DFT results

- NbNS (Immm): PET-MAD-S 1.6 (machine-learned potential) (remark: without LO-TO splitting) top zone-centre optical mode 859 cm⁻¹
- NaAgAl$_2$S$_4$ (I$\bar{4}$), +2% biaxial strain in the (001) plane: r2SCAN (remark: without LO-TO splitting) top zone-centre optical mode 448 cm⁻¹
- CdNbIr$_2$ (P4/mmm): r2SCAN (remark: without LO-TO splitting) top zone-centre optical mode 225 cm⁻¹
- Ag$_3$AlGa$_2$O$_6$ (C2/m): MACE-MPA-0 (machine-learned potential) (remark: without LO-TO splitting) top zone-centre optical mode 620 cm⁻¹
- RbLiWO4 (I-4), -3.6% uniaxial strain along [001], other dimensions held: LDA (remark: without LO-TO splitting) top zone-centre optical mode 960 cm⁻¹
- SrO$_2$ (Cmcm): PBEsol (remark: without LO-TO splitting) top zone-centre optical mode 900 cm⁻¹; vs experiment: SrO2 (I4/mmm): highest zone-centre phonon = 865 cm⁻¹ (powder, Raman)
- BaFe2C2 (I4/mmm), -3% biaxial strain in the (001) plane: r2SCAN (remark: without LO-TO splitting) top zone-centre optical mode 631 cm⁻¹
- ordered Zn0.2Hg0.8S0.2Se0.2Te0.6 (Cm): optPBE-vdW (remark: without LO-TO splitting) top zone-centre optical mode 216 cm⁻¹
- Zn$_2$TiGeO$_6$ (R3): rigid-ion Morse (force field) (remark: without LO-TO splitting) top zone-centre optical mode 854 cm⁻¹
- HfCu$_2$Al (Fm$\bar{3}$m), on the lattice of TiCu2Al: r2SCAN (remark: without LO-TO splitting) top zone-centre optical mode 312 cm⁻¹
- KNaZnTe$_2$ (I$\bar{4}$m2): PET-OMat-S (machine-learned potential) (remark: without LO-TO splitting) top zone-centre optical mode 226 cm⁻¹
- Cs$_2$K$_2$TiTe$_4$ (C222): r2SCAN (remark: without LO-TO splitting) top zone-centre optical mode 284 cm⁻¹
- WOCl$_4$ (I4), +1% biaxial strain in the (001) plane, other dimensions held: rVV10 (remark: without LO-TO splitting) top zone-centre optical mode 769 cm⁻¹
- InGa$_3$NP$_2$As (Pmm2), +3% biaxial strain in the (001) plane: MACE-MPA-0 (machine-learned potential) (remark: without LO-TO splitting) top zone-centre optical mode 436 cm⁻¹
- Mg$_3$MoP$_4$ (Pmn2$_1$): r2SCAN (remark: without LO-TO splitting) top zone-centre optical mode 427 cm⁻¹
- Na$_4$H$_4$TeS$_3$ (P1): PBEsol (remark: without LO-TO splitting) top zone-centre optical mode 3894 cm⁻¹